First-principles data

Formula & Space group & System & measured & Theory & Atomic volume [Å^3/atom] \\
\hline
rhombohedral Ga$_2$InYO$_6$ & No. 146 & - & - & DFT (PBEsol) & 12 \\
orthorhombic Al$_3$Mo$_4$Sc$_2$C$_3$ & No. 63 & under biaxial strain of -1.6% in the (001) plane & - & DFT (PBE) & 14 \\
cubic ReMgSr$_2$O$_6$ & No. 225 & - & ReMgSr2O6 (I4/mmm): volume = 12.30 Å³/atom (diffraction) & SevenNet-l3i5 (machine-learned potential) & 13 \\
monoclinic LuLa$_3$O$_6$ & No. 8 & - & - & BLYP+D3(BJ)-ATM & 16 \\
Nb3VO8 & Cmmm & - & - & DFT (PBEsol) & 11 \\
tetragonal Al$_6$MoTi & No. 123 & +2% uniaxial deformation along [001] & - & DFT-LDA & 15 \\
hexagonal NbW$_3$S$_8$ & No. 187 & - & - & PBE+D3(BJ) & 18 \\
orthorhombic CuCo & No. 65 & - & - & EAM (force field) & 12 \\
HfO2 & Pca21 & -1% uniaxial strain along [100] & unstrained HfO2 (P21/c): volume = 11.53 Å³/atom (diffraction) & DFT (PBE) & 11 \\
β-AlCo & - & - & - & DFT (PBEsol) & 11 \\
tetragonal Ni$_6$Fe$_5$Mn & No. 123 & under biaxial strain of -3% in the (001) plane & - & MACE-MPA-0 (machine-learned potential) & 11 \\
rhombohedral NaAgCl$_2$ & No. 166 & - & - & DFT (PBEsol) & 21 \\